Calculated properties

## ZrTa2C (space group Cmmm)
PET-OMat-S (machine-learned potential) results
volume: 16.4 A^3/atom

## Hf2TiMnAl3 (space group P6mm), +1% [11-20] uniaxial strain
MACE-MPA-0 (machine-learned potential) results
volume: 17.2 A^3/atom

## B2 YZn (space group Pm-3m), at 1 GPa
r2SCAN meta-GGA results
volume: 22.2 A^3/atom
expt.: YZn (Pm-3m) at ambient pressure: volume = 22.56 Å³/atom (diffraction)

## half-Heusler MgAuSn (space group F-43m)
MS2 results
volume: 22.0 A^3/atom
expt.: volume = 21.95 Å³/atom (diffraction)